Simulation summary

According to r2SCAN, a Ni3AgSn2Sb(010) slab (#8) (8.2 Å film) has a computed band-gap energy of 0.00 eV.
At the HSE06 level, chalcopyrite CuInS2 (I-42d) shows a unit-cell edge length a of 5.551 Å and a lattice parameter c of 11.19 Å. Measurements on it find a = 5.523, c = 11.125 Å (single crystal, powder X-ray diffraction).
According to r2SCAN, Ta incorporated on the Mn sublattice (Ta_{Mn}) in PtMn (#123) (1 in 16) has a substitution energy of 0.07 eV.
At the HISS level, Sn substituting for Si (6-fold site) in ZrNi6Si4 (P-6m2) (1 in 12) shows an average DOS within approximately ±0.4 eV of the Fermi level of 0.339 states/eV per atom.
At the TM level, Sn incorporated on the Pt sublattice (Sn_{Pt}) in Pt3Bi2Se2 (#199) (1 in 12) shows an average DOS within approximately ±0.4 eV of the Fermi level of 0.316 states/eV per atom.
According to PBEsol, a neutral Te vacancy (site 4 of 4) in Cd4ZnSeTe4 (Cm) (30-atom cell, from the pure elements) has an energy of formation of 2.37 eV.
According to r2SCAN+D3(BJ), a two-dimensional structure of ordered HfS1.5Se0.5 (#6) (2 layers) has a cleavage energy of 0.35 J m⁻².
According to PBEsol+D4+SOC, a neutral Te-site vacancy (V_{Te}) (next to 3 Be and 1 Zn) in MgBeZnTe3 (#156) (24-atom cell, from the pure elements) has an energy of formation of 3.49 eV.
According to r2SCAN, Sr3Zn2Ga (#164) has a ρ of 4.391 g/cc, an avg. NN distance rNN of 3.326 Å, a unit-cell edge length a of 5.481 Å, a lattice parameter c of 13.47 Å and an average distance from Sr to its 8 nearest neighbors of 3.360 Å.
At the WC level, a neutral Al-on-Ga antisite defect (Al_{Ga}) (next to 1 As and 3 P) in Ga3Al4P6As (#160) (42-atom cell, from the pure elements) (remark: doubtful: it includes the strain energy of another functional's geometry) shows an energy of formation of -0.40 eV.
According to MACE-MPA-0 (machine-learned potential), PdPtSe4 (#14) has a polycrystalline shear modulus in the Voigt-Reuss-Hill approximation of 26.67 GPa, an isotropic Young's modulus in the Voigt–Reuss–Hill (VRH) scheme of 72.00 GPa, a Poisson's ratio (Voigt–Reuss–Hill average) of 0.350, a speed of sound (longitudinal, polycrystalline) of 3.688 km s⁻¹, a speed of sound (shear waves, polycrystal) of 1.773 km s⁻¹ and a ΘD (elastic) of 218.1 K.
According to PBEsol+DMFT, a Mg3VRh4(110) slab (#123) (4.3 Å film) has a max. long-lived d moment (PM state) of 0.376 μB, a largest instantaneous d-shell magnetic moment of 1.900 μB and a QP mass enhancement of 1.283.
At the PBEsol level, a neutral Ba-site vacancy (V_{Ba}) in BaRhPtIn2 (#129) (30-atom cell, from the pure elements) shows an energy of formation of 3.67 eV.
At the N12-SX level, a slab cut parallel to the (001) plane of ScAs (about 14 Å thick) shows a work function of 4.19 eV.
At the LDA level, an Ir2Si(100) slab (#62) (10.5 Å film) shows a work function of 5.02 eV.
At the HSE12s level, an Y6AsSe5(010) slab (#12) (12.1 Å film) shows an average DOS within approximately ±0.2 eV of the Fermi level of 0.406 states/eV per atom.
According to optPBE-vdW, a neutral Pt vacancy (4-fold site) in LaPt4Zn2Al (R-3m) (32-atom cell) has an average DOS within approximately ±0.4 eV of the Fermi level of 0.418 states/eV per atom.
At the rVV10 level, a two-dimensional structure of CdI2 (#164) (2 layers) shows a VBM depth below vacuum of 6.39 eV.
At the HSE06 level, Si incorporated on the Li sublattice (Si_{Li}) in ferroelectric LiNbO3 (1 in 8) shows a computed max. energy gap near EF of 3.734 eV, a computed HOMO-LUMO energy gap ΔEHL of 0.587 eV, a total spin magnetic moment of the cell of 3 μB and a largest on-site spin moment of 0.417 μB. Experiment gives undoped LiNbO3 (R3c) an optical gap of 3.68 eV (direct, stoichiometric composition).
According to PBEsol, a RuCo2Ag(11-20) slab (#156) (3.9 Å film) has an average DOS within approximately ±0.2 eV of the Fermi level of 1.196 states/eV per atom, a spin polarization ratio near the Fermi energy of -25.71 % and a largest on-site spin moment of 1.911 μB.
At the r2SCAN level, a La4YSn3(101) slab (#140) (5.6 Å film) shows an avg. NN distance rNN of 3.153 Å, a separation of the film's two opposite outermost atomic planes of 4.164 Å and a minimum interatomic distance of 3.039 Å.
At the r2SCAN+D4+SOC level, an Au5Cu4Ga2(100) slab (#12) (8.5 Å film) (remark: doubtful: it includes the strain energy of another functional's geometry) shows a surface energy σ of 1.47 J m⁻².
According to HISS+SOC, a NaAg2TlSe2(11-20) slab (#164) (11.1 Å film) has a VBM depth below vacuum of 5.21 eV.
At the PBEsol level, an ordered Sn0.5Ge0.5(001) slab (#51) (6.2 Å film, hydrogen-capped) shows a computed smallest valence-to-conduction band gap at the same k-point of 0.635 eV.